DFT results

PBEsol gives Ir1 N2 Th2 in I4/mmm, tetragonal a phonon-limited resistivity at 300 K along the best direction of 9.26 μΩ cm, a ratio of the highest to the lowest resistivity by direction of 6.66, a phonon-limited resistivity at 77 K by Ziman's formula of 1.83 μΩ cm, a rise of the phonon-limited resistivity with temperature at 300 K of 0.40 % per K, a Drude lifetime of the electrons at 300 K of 18.3 fs and a plasma energy in PBEsol of 4.55 eV.

a symmetry test for polarity (on r2SCAN+rVV10's structure) predicts that H6 Hf1 Na2 O6 in R-3, rhombohedral has an ideal switching field of 0.0 MV/cm.

r2SCAN gives CsAu3 in Pmmm a formation energy of -0.2 eV per atom.

time-dependent LDA predicts that B1 Ir2 Pt7 in R3m, rhombohedral has a main peak of electron energy loss by TDDFT of 32.8 eV.

PBE predicts that L12 MgPt3 has a density of 16.28 g/cm³, an energy above competing phases of -58 meV/atom, a cohesive energy of 5.11 eV/atom and a states at Fermi level of 1.03 per eV per atom.

r2SCAN predicts that Nb2AuZn3 in R-3m has a net magnetic moment of 0.0 μB per atom.

r2SCAN predicts that cubic elpasolite Cs2LiLaBr6 has a theoretical band gap of 4.4 eV.

r2SCAN+D4 gives Mo1 O2 S1 in Amm2, orthorhombic a density of 3.85 g/cm³.

r2SCAN gives Ni3InC in Pm-3m a density of 8.90 g/cm³, an energy above competing phases of 48 meV/atom, a cohesive energy of 4.84 eV/atom and a states at Fermi level of 0.42 per eV per atom.

r2SCAN+rVV10 predicts that As2 Cd1 K4 in R-3m, rhombohedral has a density of 2.64 g/cm³, an energy above competing phases of -27 meV/atom and a cohesive energy of 2.12 eV/atom.

r2SCAN gives Hf3 K1 N4 in R3m, rhombohedral a volume of 13 Å³ per atom.

r2SCAN+rVV10 gives Pb1 S1 in Cmcm, orthorhombic (remark: without LO-TO splitting) a highest zone-center phonon frequency of 218 cm⁻¹. In experiments on Pb1 S1 (Fm-3m), the highest zone-centre phonon is 65.04 cm⁻¹ (300 K, zone-centre TO phonon).

HSE06 predicts that chalcopyrite CuGaS2 in I-42d has a formation energy of -0.7 eV per atom.

PBEsol predicts that Hg1 N5 Si2 Ti2 in R-3m, rhombohedral has a net magnetic moment of 0.0 μB per atom.

r2SCAN gives Ce1 N2 Ra1 in P63/mmc, hexagonal a volume of 19 Å³ per atom.

r2SCAN gives Ni12 P7 Zr2 in P-6, hexagonal a theoretical band gap of 0.0 eV.

a learned potential, quasi-harmonic to first order, on a structure that the potential relaxed and DFT didn't gives Li4 Mo1 O5 in P-1, triclinic a mean linear thermal expansion at 300 K by a learned potential of 23.8 10⁻⁶/K, a mean Grüneisen parameter at 300 K by a learned potential of 1.63 and a thermal pressure coefficient at 300 K by a learned potential of 5.70 MPa/K.

r2SCAN+rVV10 predicts that K2TlPb in I-42m has a formation energy of -0.1 eV per atom.

HSE06 predicts that Cd1 O6 Ra2 W1 in Fm-3m, cubic has a theoretical band gap of 4.7 eV.

r2SCAN predicts that L12 Pt3Zn in Pm-3m, cubic has a volume of 15 Å³ per atom. When it is measured, the volume is 14.75 Å³/atom (diffraction).

r2SCAN gives B2 Be1 Co3 Ti3 in P-62m, hexagonal a volume of 11 Å³ per atom.

r2SCAN predicts that As2 P7 Sn12 in P-3m1, trigonal has a mean ε2 of the transitions between bands from 800 to 2500 nm of 30.2, a mean absorption of a small sphere in water from 700 to 1350 nm of 2.1 μm² per μm³ and a mean absorption of a small sphere in water from 400 to 700 nm of 7.2 μm² per μm³.

r2SCAN, of the electrons alone, at long wavelengths predicts that Na4Sn3O8 in P4132 has a refractive index of 1.773 and a birefringence of 0.000.

PBEsol, at 300 K with vibrations gives B1 Er2 Pd6 in Fm-3m, cubic a volume at 300 K with vibrations by PBEsol of 15.67 Å³ per atom.

r2SCAN+U predicts that LuTiO3 in Pnma has a density of 7.97 g/cm³ and an energy above competing phases of -10 meV/atom.

r2SCAN predicts that Li2CdZnF6 in R-3 has a volume of 12 Å³ per atom.

PBEsol predicts that Ca3Ag2ZnPb3 in P-6m2 has a volume of 25 Å³ per atom.

anisotropic Eliashberg theory in PBEsol gives Au1 Na2 in I4/mcm, tetragonal a superconducting temperature by anisotropic Eliashberg theory of 0.0 K.

r2SCAN, Reuss's bound at 300 K predicts that La1 Na1 S2 in I41/amd, tetragonal has a Reuss bulk modulus at 300 K by r2SCAN of 37.8 GPa.

at 10600 nm, r2SCAN carried to HSE06's gap by Miller's rule gives K2HgSnSe4 in I-42m a largest d for like polarisations at 10600 nm of 15.12 pm/V, a powder's d at 10600 nm of 11.07 pm/V, a phase-matched d²/n³ at 10600 nm of 1.377 pm²/V² and a largest phase-matched effective d at 10600 nm of 3.79 pm/V.

r2SCAN gives K1 N1 O2 W1 in P4mm, tetragonal a density of 6.09 g/cm³, an energy above competing phases of 72 meV/atom and a cohesive energy of 5.59 eV/atom.

PBE gives As2 Ba2 Cu1 Li1 in P-6m2, hexagonal a volume of 26 Å³ per atom.